First-principles data

Q: What does PBEsol give for Hf₂TaCu in P4/mmm, No. 123 (remark: without LO-TO splitting)?
A: The highest optical phonon frequency at Γ is 176 cm⁻¹.

Task: estimate the r2SCAN result for Na₂TaBiO₆ in R3, No. 146 (+1.6% biaxial strain in the (0001) plane) (remark: without LO-TO splitting).
Answer: highest optical phonon frequency at Γ 812 cm⁻¹

Task: estimate the PET-OMat-S (machine-learned potential) result for TaRh₂B₄ in Immm, No. 71 (remark: without LO-TO splitting).
Answer: highest optical phonon frequency at Γ 714 cm⁻¹

Task: estimate the r2SCAN result for Sn2SeTe in R-3m (remark: without LO-TO splitting).
Answer: highest optical phonon frequency at Γ 146 cm⁻¹

Task: estimate the HSE06 result for NiAg2Sn2 in P-6m2 (remark: without LO-TO splitting).
Answer: highest optical phonon frequency at Γ 201 cm⁻¹

Task: estimate the CHGNet 0.3.0 (machine-learned potential) result for Ti3MoCuNi in I4/mmm (-1% biaxial strain in the (110) plane) (remark: without LO-TO splitting).
Answer: highest optical phonon frequency at Γ 192 cm⁻¹

Q: What does MACE-MPA-0 (machine-learned potential) give for La₂Sc₃In₂N₇ in R3m, No. 160 (remark: without LO-TO splitting)?
A: The highest optical phonon frequency at Γ is 556 cm⁻¹.

Task: estimate the r2SCAN result for Pt₂AgGa in I4/mmm, No. 139 (remark: without LO-TO splitting).
Answer: highest optical phonon frequency at Γ 203 cm⁻¹

Task: estimate the HSE06 result for Ga2Al2As3Sb in C2 (-2% biaxial strain in the (001) plane) (remark: without LO-TO splitting).
Answer: highest optical phonon frequency at Γ 370 cm⁻¹

Q: What does PET-OMat-S (machine-learned potential) give for AuCu I (+2% uniaxial strain along [110], other dimensions held) (remark: without LO-TO splitting)?
A: The highest optical phonon frequency at Γ is 178 cm⁻¹.

Task: estimate the GAM result for NiPtAl2 in P4/mmm (+1.6% uniaxial strain along [001], other dimensions held) (remark: without LO-TO splitting).
Answer: highest optical phonon frequency at Γ 342 cm⁻¹

Q: What does PBEsol give for Mg₃BN₃ in P6₃/mmc, No. 194 (-3% biaxial strain in the (0001) plane) (remark: without LO-TO splitting)?
A: The highest optical phonon frequency at Γ is 1839 cm⁻¹.

Task: estimate the SevenNet-0 (machine-learned potential) result for Sr₂NiGe in R3m, No. 160 (remark: without LO-TO splitting).
Answer: highest optical phonon frequency at Γ 170 cm⁻¹

Task: estimate the PET-OMAD-S (machine-learned potential) result for ordered Ba₀.₂₅Sr₀.₇₅S in P4/mmm, No. 123 (remark: without LO-TO splitting).
Answer: highest optical phonon frequency at Γ 251 cm⁻¹

Task: estimate the r2SCAN result for 9R-BaRuO3 in R-3m (-0.8% uniaxial strain along [0001]) (remark: without LO-TO splitting).
Answer: highest optical phonon frequency at Γ 644 cm⁻¹
Experiment gives unstrained BaRuO3 (9-layer polytype, R-3m) a highest zone-centre phonon of 625 cm⁻¹ (single crystal, 300 K, Raman scattering).

Q: What does EAM (force field) give for TiTa2Mo5 in I4/mmm (remark: without LO-TO splitting)?
A: The highest optical phonon frequency at Γ is 297 cm⁻¹.